Computed values

With RPBE, we obtain for the β-Sn3N4 (0001) surface (P6_3/m) (6.9 Å thick layer) an electron affinity of 4.67 eV.

With revTPSS, we obtain for the HfZrO4 (001) surface (P2_1/c) (8.0 Å thick layer) an electron affinity of 2.73 eV.

With PBE, we obtain for the beta-NaFeO2-type ZnGeN2 (100) surface (8.3 Å thick layer) an electron affinity of 4.41 eV.

Calculations on the GaAlPSb (11-20) surface (R3m) (8.3 Å thick layer) with WC yield an electron affinity of 4.10 eV.

Calculations on the (100) surface of BaS2 (Cmmm) (8.6 Å film) with HSE06@PBE yield an electron affinity of 2.13 eV.

Calculations on a two-dimensional (2D) nanosheet of ε-GaSe (1 ML) with PBE+D3(BJ) yield an electron affinity of 3.80 eV. In experiments on GaSe (phase not stated), the electron affinity is 3.35 eV.

Calculations on the LaAgOS (100) surface (P4/nmm) (4.1 Å thick layer) with PBE+D3(BJ) yield an electron affinity of 3.35 eV.

With PBE, we obtain for a sheet of SnSSe (remark: doubtful) an electron affinity of 5.45 eV.

Calculations on the HfGeO4 (100) surface (Cmmm) (6.5 Å thick layer) with HSE06@PBE yield an electron affinity of 6.16 eV.

Calculations on the Ag4WO4 (001) surface (I4/mmm) (9.7 Å thick layer) with r2SCAN yield an electron affinity of 3.73 eV.

Calculations on a slab cut parallel to the (110) plane of PbSe (thickness ≈ 9 Å) with LAK yield an electron affinity of 3.40 eV.

With HSE06@PBE, we obtain for a sheet of Sb2Te2Se (remark: doubtful) an electron affinity of 4.04 eV.

With LDA, we obtain for the Li3Cl2I (100) surface (I4/mmm) (3.9 Å thick layer) an electron affinity of 2.18 eV.

With BLYP, we obtain for the (11-20) surface of Pb2SeTe (R-3m) (4.4 Å film) an electron affinity of 3.13 eV.

With HSE06@PBE, we obtain for a sheet of Ga4N3Cl3 (Cm) (1 layer) (remark: doubtful) an electron affinity of 4.22 eV.

Calculations on the zinc-blende SiGe (110) surface (F-43m) (H-terminated 17.6 Å slab) with PBEsol yield an electron affinity of 3.64 eV.

Calculations on a two-dimensional (2D) nanosheet of alpha-SnSe (Pnma) (1 ML) with HSE06 (remark: doubtful: the step to a band edge, which was taken from another method's bands, may not hold here) yield an electron affinity of 3.22 eV. Experimentally, SnSe (orthorhombic (GeS-type, Pnma)) has an electron affinity of 4.03 eV ((100) face, photoemission plus optical absorption).

Calculations on the anatase-type ZrO2 (001) surface (I4_1/amd) (16.2 Å thick layer) with PW91 yield an electron affinity of 2.90 eV. Measurements on ZrO2 (phase not stated) find an electron affinity of 2.07 eV.

Calculations on a sheet of InGaTe2 with PBE yield an electron affinity of 3.91 eV.

Calculations on the LaY3P4 (100) surface (I4/mmm) (11.6 Å thick layer) with PBE yield an electron affinity of 3.89 eV.

With LDA, we obtain for the Se2SiO6 (010) surface (P2_1/c) (6.5 Å thick layer) an electron affinity of 4.81 eV.

Calculations on the w-BN (10-10) surface (4.4 Å thick layer) with HSE06 yield an electron affinity of 1.04 eV. When BN (cubic, F-43m) is measured, the electron affinity is -0.3 eV.

With PBE, we obtain for a two-dimensional (2D) nanosheet of Sc2Sb2Se3Te3 (remark: doubtful) an electron affinity of 4.59 eV.

With r2SCAN+D3(BJ), we obtain for the Al2PSb (11-20) surface (R3m) (18.5 Å thick layer) an electron affinity of 4.26 eV.